{"compound": "Ti4O", "space_group": "Pm-3m", "method": "SCAN", "volume [Å³ per atom]": 14}
{"compound": "AgF", "space_group": "P63/mmc", "system": "+2.4% biaxial strain in the (0001) plane", "method": "LDA", "remark": "doubtful: it relaxed to a cell whose proportions differ from the given one's by over 8%", "volume [Å³ per atom]": 13, "measured": "unstrained AgF (Fm-3m): volume 14.89 Å³/atom (diffraction)"}
{"compound": "Al2Ga2P3As", "space_group": "P3m1", "method": "r²SCAN", "volume [Å³ per atom]": 21}
{"compound": "B1 ZnO", "system": "under uniaxial strain of -1.5% in the [111] direction", "method": "vdW-DF-cx", "volume [Å³ per atom]": 10, "measured": "unstrained ZnO (P63mc): volume 11.90 Å³/atom (298 K, diffraction)"}
{"compound": "TaGaP", "space_group": "P4/nmm", "method": "r2SCAN+SOC", "volume [Å³ per atom]": 16}
{"compound": "NiAs-type NbS", "system": "(10-10) in-plane biaxial strain of -3%", "method": "PBEsol", "volume [Å³ per atom]": 15, "measured": "unstrained NbS (P63/mmc): volume 15.42 Å³/atom (diffraction)"}
{"compound": "RuRhAu2", "space_group": "F222", "method": "OFR2", "volume [Å³ per atom]": 15}
{"compound": "In5AlSb6", "space_group": "P3m1", "method": "r2SCAN+SOC", "volume [Å³ per atom]": 34}
{"compound": "double perovskite Sr2AlNbO6", "system": "(001) in-plane biaxial strain of +1%", "method": "r²SCAN", "volume [Å³ per atom]": 12}
{"compound": "Al4AsSb3", "space_group": "Pmm2", "method": "PBEsol", "volume [Å³ per atom]": 27}
{"compound": "SrGaTaS5", "space_group": "C2/c", "method": "SevenNet-l3i5 (machine-learned potential)", "volume [Å³ per atom]": 24}
{"compound": "BaSe2S", "space_group": "P-421m", "system": "under uniaxial strain of -3% in the [100] direction", "method": "r²SCAN", "volume [Å³ per atom]": 28}
{"compound": "CoAsS", "space_group": "Pca21", "method": "PBEsol", "volume [Å³ per atom]": 14, "measured": "volume 14.51 Å³/atom (diffraction)"}
{"compound": "AlB2As3", "space_group": "I-4m2", "system": "at 7.5 GPa", "method": "r²SCAN", "volume [Å³ per atom]": 16}
{"compound": "MoSeTe", "space_group": "P63mc", "method": "rVV10", "volume [Å³ per atom]": 23}
{"compound": "MnFe7N2", "space_group": "I4/mmm", "method": "r²SCAN", "volume [Å³ per atom]": 11}
{"compound": "Ga4Ge2TeSe", "space_group": "I-4", "method": "r²SCAN", "volume [Å³ per atom]": 25}
{"compound": "IrCu3", "space_group": "Pm-3m", "method": "HSE06", "volume [Å³ per atom]": 12}
{"compound": "γ-InSe", "space_group": "R3m", "system": "(0001) in-plane biaxial strain of +1.2%", "method": "r2SCAN+D3(BJ)", "volume [Å³ per atom]": 30}
{"compound": "W2IrPt", "space_group": "Cmmm", "method": "r²SCAN", "volume [Å³ per atom]": 15}
{"compound": "WSi", "space_group": "P4/nmm", "system": "under uniaxial strain of -1% in the [100] direction", "method": "r2SCAN+SOC", "volume [Å³ per atom]": 14}
{"compound": "Sc2O3", "space_group": "C2/m", "method": "r2SCAN+D3(BJ)", "volume [Å³ per atom]": 12, "measured": "Sc2O3 (Ia-3): volume 11.96 Å³/atom (diffraction)"}
{"compound": "LaCuAl5", "space_group": "P4/mmm", "method": "PET-OMAD-S (machine-learned potential)", "volume [Å³ per atom]": 19}
{"compound": "V4NiZn", "space_group": "P4/mmm", "method": "r2SCAN+rVV10", "volume [Å³ per atom]": 13}